B2 YbZn: calculated and measured properties

Volume. Experiment gives 23.90 Å³/atom (diffraction). Calculations give 21.41 Å³/atom with PBEsol, 21.61 Å³/atom with TPSS, 22.89 Å³/atom with rVV10, 25.07 Å³/atom with HSE06, 22.27 Å³/atom with r²SCAN, 21.98 Å³/atom with MS0 and 21.56 Å³/atom with PET-OMat-S (machine-learned potential).

Lattice constant a. Experiment gives 3.629 Å (CsCl type, 298 K). Calculations give 3.544 Å with r²SCAN.